Ru3Co2Ga5 intermetallic [No. 166] was studied in DFT (PBEsol), where its D(E) averaged from about 0.2 eV below to about 0.2 eV above EF equals 0.639 states/eV per atom.
A two-dimensional crystal of GeBiSbS4 was studied in DFT (PBEsol), where its average electron effective mass equals 0.15 m₀.
In the lab, unstrained NbSi2 (P6222) shows a band gap of 0 eV (a metal, no gap). C11b NbSi2 [I4/mmm] (+4.5% shear strain between [100] and [001]) was studied in DFT (PBEsol), where its calculated energy band gap equals 0.00 eV.
Within DFT (PBEsol), Ti4C2AsSe [No. 187] is found to have a mean atomic volume of 13.0 Å^3/atom.
Within HISS, calcium yttrium selenide (Ca2YSe3) [No. 164] is found to have a bulk elastic modulus of 62 GPa.
Within HSE06 hybrid DFT, TiNiCu2 [P21/m] (+1% biaxial strain in the (001) plane, other dimensions held) is found to have a calculated energy band gap of 0.00 eV.
NiAs-type NbS (-1.5% uniaxial deformation along [1-100]) was studied in r2SCAN meta-GGA, where its D(E) averaged from about 0.2 eV below to about 0.2 eV above EF equals 0.653 states/eV per atom, its mean Fermi velocity ⟨vF⟩ equals 5.384 10⁵ m/s, its elastic strain energy equals 1.845 meV/atom and its uniaxial stress (tension positive) equals -2.597 GPa.
MnPb2 intermetallic [No. 140] was studied in DFT-LDA (remark: not the ground state; doubtful: the result may have an error that comes from the set-up or the analysis), where its magnetocrystalline anisotropy K per atom (K > 0 for an easy axis) equals 0.328 meV/atom and its magnetocrystalline anisotropy energy density (positive for an easy axis) equals 2.509 MJ/m³.
Experiment gives unstrained ZnSiP2 (I-42d) a smallest direct gap of 3.03 eV (80 K, thermoreflection). Within DFT-LDA, chalcopyrite ZnSiP2 [I-42d] (+1.6% biaxial strain in the (001) plane) is found to have a calculated min. direct gap of 1.051 eV.
Within HSEsol+SOC, C8H8I4 [No. 14] is found to have a calculated energy band gap of 3.46 eV.
Within r2SCAN meta-GGA, Pb6SSeTe4 [No. 8] is found to have a calculated energy band gap of 0.92 eV.
Within DFT (PBEsol), MgIr2Sn2 intermetallic [No. 59] (remark: without LO-TO splitting) is found to have a highest Γ-point phonon frequency of 299 cm^-1.
scandium aluminum nitride (ScAl2N3) [No. 38] was studied in DD-RSH-CAM, where its calculated energy band gap equals 3.83 eV.
Within r2SCAN meta-GGA, Y3Pd2In3 [P-62m] is found to have a unit-cell parameter a of 7.680 Å, a lattice parameter c of 3.656 Å, a theoretical density of 7.326 g/cm³, an avg. NN distance rNN of 2.971 Å, a shortest Y nearest-neighbour distance of 2.942 Å and a maximum first-shell Y–neighbour separation r_max of 2.942 Å.
barium hafnium iron oxide (Ba2HfFeO6) [No. 225] was studied in CHGNet 0.3.0 (machine-learned potential) (remark: without LO-TO splitting), where its highest Γ-point phonon frequency equals 624 cm^-1.
Ho2CN2O2 [No. 164] (pressurized to 10 GPa) was studied in DFT (PBEsol), where its mean atomic volume equals 12.6 Å^3/atom.
potassium indium oxide (KInO2) [No. 166] was studied in DFT (PBEsol), where its theoretical density equals 4.567 g/cm³, its avg. NN distance rNN equals 2.265 Å, its unit-cell parameter a equals 3.342 Å, its lattice parameter c equals 20.97 Å and its ⟨d⟩ from the K site to its 2 NNs equals 2.393 Å.
Within HSE06 hybrid DFT, Cs4ZnCdSb2H2 [Pm] (+1% uniaxial strain along [001]) is found to have a mean atomic volume of 38.3 Å^3/atom.
Within HSE06+D3(BJ), AsFBr2 [Cm] (on the lattice of AsFCl2) (remark: doubtful: it relaxed to a cell whose proportions differ from the given one's by over 8%) is found to have a calculated energy band gap of 3.84 eV.
AgSbTe2 [No. 65] was studied in DFT (PBEsol), where its D(E) averaged from about 0.2 eV below to about 0.2 eV above EF equals 0.410 states/eV per atom.
TaVNi12In2 intermetallic [No. 139] was studied in PBEsol+DMFT, where its highest long-lived on-site d-electron moment in the paramagnetic (PM) phase equals 0.193 μ_B, its maximum instantaneous local moment of a d shell equals 1.885 μ_B and its m*/m_band equals 1.337.
Experimentally, Ta (Im-3m) has a volume of 18.01 Å³/atom (diffraction). α-Ta was studied in LAK, where its mean atomic volume equals 19.0 Å^3/atom.
Measurements on MnMoO4 (C2/m) find a volume of 14.23 Å³/atom (diffraction). Within r2SCAN meta-GGA, wolframite-type MnMoO4 (remark: not the ground state) is found to have a mean atomic volume of 11.3 Å^3/atom.
Within MACE-MPA-0 (machine-learned potential), lanthanum copper oxide (La4CuO7) [No. 12] (-0.8% uniaxial deformation along [100]) is found to have a mean atomic volume of 15.4 Å^3/atom.
PdAg2Cu3Sn6 [P3m1] was studied in rSCAN (remark: doubtful: it includes the strain energy of another functional's geometry), where its E_form equals -0.04 eV atom⁻¹.
Within r2SCAN meta-GGA, GaAlSbAs [No. 25] is found to have a theoretical density of 4.695 g/cm³, an avg. NN distance rNN of 2.530 Å, a unit-cell parameter a of 4.183 Å, a lattice parameter b of 4.189 Å, a lattice parameter c of 5.922 Å and a ⟨d⟩ from the Al site to its 4 NNs of 2.565 Å.
CoPd3Au2Sn8 [Pm] was studied in PET-OMat-S (machine-learned potential), where its mean atomic volume equals 22.0 Å^3/atom.
Within EAM (force field), Co2Pt5Ni5 [C2/m] is found to have a bulk elastic modulus of 208 GPa.
Li2ThBi2 [P-3m1] was studied in r2SCAN meta-GGA, where its E_form equals -0.73 eV atom⁻¹.
C2N2S3 [No. 62] (pressurized to 2 GPa) was studied in evGW0@r2SCAN, where its calculated min. direct gap equals 5.168 eV.
CaCoSn intermetallic [No. 129] was studied in MS-PBEl, where its D(E) averaged from about 0.2 eV below to about 0.2 eV above EF equals 0.682 states/eV per atom, its spin polarization near the Fermi level equals -17.40 % and its maximum local spin moment equals 1.349 μ_B.
Measurements on Li3N (P6/mmm) find a static permittivity of 10.5 (in the basal plane, infrared reflectivity). Within DFT (PBEsol), alpha-Li3N (remark: doubtful) is found to have a static relative permittivity of 11.0.